Simulation summary

Ta2TiCo9 (space group P-3m1), -1.5% biaxial strain in the (0001) plane / r2SCAN meta-GGA / V/N: 11 Å3/atom
rock-salt PbTe (space group Fm-3m) / PET-MAD-S 1.6 (machine-learned potential) / V/N: 35 Å3/atom; vs experiment: volume 33.61 Å³/atom (298 K, diffraction)
Ti3Rh (space group Fm-3m) / HSEsol (remark: not the ground state) / V/N: 15 Å3/atom
trigonal Sn$_2$Ge$_3$C (space group P3m1), +1.2% isotropic strain within the (10$\bar{1}$0) plane / r2SCAN meta-GGA / V/N: 23 Å3/atom
3C-silicon carbide / LAK / V/N: 10 Å3/atom; vs experiment: volume 10.35 Å³/atom (diffraction)
monoclinic LiSeS$_7$ (space group Cm) / r²SCAN+D3(BJ) / V/N: 21 Å3/atom
orthorhombic TaNbRu$_3$ (space group Cmcm) / DFT (PBEsol) / V/N: 15 Å3/atom
trigonal InGaN$_2$ (space group P3m1), uniaxial [0001] strain of -1% / r²SCAN-L / V/N: 14 Å3/atom
Cd2Al2S2Se3 (space group P-3m1) / rVV10 / V/N: 24 Å3/atom
NaBeAs (space group P63/mmc) / HSE06 hybrid DFT / V/N: 19 Å3/atom; vs experiment: volume 18.85 Å³/atom (diffraction)
tetragonal CaMgRh$_2$N$_2$ (space group P4/mmm) / WC / V/N: 14 Å3/atom
CaMg2CdO4 (space group Cmmm), +3% biaxial strain in the (001) plane / r²SCAN+D3(BJ)-ATM / V/N: 12 Å3/atom
SnPbSi2O8 (space group C2/m) / DFT (PBEsol) / V/N: 10 Å3/atom
tetragonal Ni$_2$CuAl (space group P4/mmm) / r2SCAN meta-GGA / V/N: 11 Å3/atom
trigonal Al$_3$N$_2$As (space group P3m1) / r2SCAN meta-GGA / V/N: 14 Å3/atom
tetragonal zirconium monosulfide (space group P4/nmm), -1% isotropic strain within the (001) plane / PET-MAD-S 1.6 (machine-learned potential) (remark: doubtful: it relaxed to a cell whose proportions differ from the given one's by over 8%) / V/N: 19 Å3/atom; vs experiment: unstrained ZrS (P4/nmm): volume 19.88 Å³/atom (diffraction)